Calculated properties

[r2SCAN+U+rVV10] orthorhombic manganese selenate [Cmcm]: average volume per atom = 12.9 Å^3/atom [expt.: MnSeO4 (Pnma): volume 13.39 Å³/atom (diffraction)]
[DFT (r2SCAN)] SrNi2N2 [I41/amd]: average volume per atom = 15.2 Å^3/atom
[DFT (r2SCAN)] Ti3W5Ru2 [P4/mmm]: average volume per atom = 15.3 Å^3/atom
[r2SCAN+rVV10] fluorite-type strontium fluoride: average volume per atom = 16.0 Å^3/atom [expt.: volume 15.54 Å³/atom (diffraction)]
[DFT (r2SCAN)] orthorhombic Mn2 Si3 Zn1 [Amm2]: average volume per atom = 11.5 Å^3/atom
[DFT (r2SCAN)] orthorhombic magnesium metasilicate [Fddd]: average volume per atom = 9.4 Å^3/atom [expt.: MgSiO3 (Pbca): volume 10.43 Å³/atom (diffraction)]
[r2SCAN+rVV10] tetragonal Ba1 Cu1 Ge2 Rh1 [I-4m2]: average volume per atom = 21.0 Å^3/atom
[r2SCAN+rVV10] monoclinic Ag1 Bi2 O6 Sb1 [P21/c]: average volume per atom = 14.4 Å^3/atom
[r2SCAN+rVV10] MoSn3As6 [P21]: average volume per atom = 21.7 Å^3/atom
[DFT (r2SCAN)] Ba2GaO3 [P21]: average volume per atom = 19.4 Å^3/atom
[r2SCAN+rVV10] tetragonal zinc tin antimonide [P-4m2]: average volume per atom = 31.1 Å^3/atom
[r2SCAN+rVV10] monoclinic Fe1 Ge1 Pd1 S4 Sn1 [P21/c], without spin polarization: average volume per atom = 17.8 Å^3/atom